{"compound": "Nb3MoRu2", "space_group": "Cmmm", "method": "r2SCAN meta-GGA", "atomic volume [Å^3/atom]": 16.0}
{"compound": "SbS2", "space_group": "C2/m", "system": "(001) plane strained biaxially by +1%, remaining dimensions unchanged", "method": "optB86b-vdW", "strain energy [meV atom⁻¹]": 1.278, "avg. in-plane stress (+ = tension) [GPa]": 0.924}
{"compound": "Ca2AuCu3", "space_group": "Cm", "system": "on the lattice of Ca2AuZn3", "method": "r2SCAN meta-GGA", "near-Fermi-level density of states (DOS, window half-width ≈ 0.2 eV) [states/eV per atom]": 0.377, "unscreened plasma energy averaged over polarisation directions [eV]": 4.877, "directionally averaged resistivity–mean free path product [10⁻¹⁶ Ω m²]": 15.56}
{"compound": "Fr2NaGaCl5F", "space_group": "I4mm", "method": "GGA-PBEsol", "average high-frequency dielectric constant": 3.074, "polarization-averaged long-wavelength refractive index": 1.753, "birefringence (ne − no)": -0.025}
{"compound": "InGa5Se5S", "space_group": "Cm", "system": "at 1 GPa", "method": "rVV10", "remark": "without LO-TO splitting", "highest optical phonon frequency at Γ [1/cm]": 308}
{"compound": "Sr2Ca2Cd2As2SbP", "space_group": "Cm", "method": "HSE06 hybrid DFT", "formation energy per atom [eV atom⁻¹]": -1.03}
{"compound": "TiSnPtS6", "space_group": "R3", "system": "+2.4% (0001) biaxial strain", "method": "HSEsol+SOC", "computed lowest direct bandgap [eV]": 1.460}
{"compound": "AgBrCl", "space_group": "P2_1/m", "method": "HSE06+D3(BJ)", "atomic volume [Å^3/atom]": 25.0}
{"compound": "Ag2CdZrS4", "space_group": "I-42m", "system": "-1% (100) biaxial strain", "method": "GGA-PBEsol", "minimum optical phonon frequency ω_min at the Γ point (imaginary modes negative) [1/cm]": 28.63}
{"compound": "α-PtO2", "space_group": "P-3m1", "method": "HSE06+D3(BJ)", "atomic volume [Å^3/atom]": 11.3}
{"compound": "LuSi2TaO8", "space_group": "I-4", "method": "GGA-PBEsol", "orientationally averaged effective hole mass (harmonic average) [m_e]": 1.508, "Hill shear modulus [GPa]": 108.2, "E_Hill [GPa]": 282.0, "elastic tensor component C11 [GPa]": 439.1, "elastic tensor component C12 [GPa]": 189.7}
{"compound": "InAl2P2Bi", "space_group": "I-4m2", "method": "GGA-PBEsol", "minimum optical phonon frequency ω_min at the Γ point (imaginary modes negative) [1/cm]": 51.48}
{"compound": "CaAgTeCl", "space_group": "R-3m", "method": "TM", "orientationally averaged effective hole mass (harmonic average) [m_e]": 0.530}
{"compound": "Ga3Al2N4P", "space_group": "Cm", "system": "+1% (010) biaxial strain", "method": "PET-OMat-S (machine-learned potential)", "atomic volume [Å^3/atom]": 12.9}
{"compound": "GaSbNP", "space_group": "P3m1", "method": "DFT-LDA", "bulk modulus B [GPa]": 68}
{"compound": "Nb2Mo3", "space_group": "R-3m", "method": "DFT-LDA", "atomic volume [Å^3/atom]": 15.7}
{"compound": "GeO2", "space_group": "Pna21", "method": "HSE06 hybrid DFT", "atomic volume [Å^3/atom]": 16.2, "lab value": "GeO2 (P42/mnm): volume = 9.23 Å³/atom (diffraction)"}
{"compound": "Pb7Sn3", "space_group": "C2/m", "system": "+2% (001) biaxial strain", "method": "PET-OMAD-S (machine-learned potential)", "strain energy [meV atom⁻¹]": 2.590, "avg. in-plane stress (+ = tension) [GPa]": 0.700}
{"compound": "Mg4Cl3FAt4", "space_group": "I-42m", "method": "HSE06+D3", "remark": "without LO-TO splitting", "highest optical phonon frequency at Γ [1/cm]": 326}
{"compound": "LaCoAs", "space_group": "I4_1md", "system": "with the lattice vectors of LaRhAs", "method": "GGA-PBEsol", "total magnetic moment per atom [μB per atom]": 0.11}
{"compound": "CaBeSi", "space_group": "F-43m", "method": "r2SCAN meta-GGA", "formation energy per atom [eV atom⁻¹]": 0.05}
{"compound": "NaLi2V3O6", "space_group": "Cm", "method": "r2SCAN meta-GGA", "orientationally averaged effective hole mass (harmonic average) [m_e]": 1.013}
{"compound": "GaSb3Se4Te2", "space_group": "R3m", "system": "-0.8% biaxial strain in the (0001) plane", "method": "rVV10", "computed band-gap energy [eV]": 0.00}
{"compound": "Hf3S2Se2Te2", "space_group": "P3m1", "system": "-2.25% (0001) biaxial strain", "method": "HSE06+D3(BJ)", "near-Fermi-level density of states (DOS, window half-width ≈ 0.2 eV) [states/eV per atom]": 0.173, "strain energy [meV atom⁻¹]": 10.51, "avg. in-plane stress (+ = tension) [GPa]": -2.993}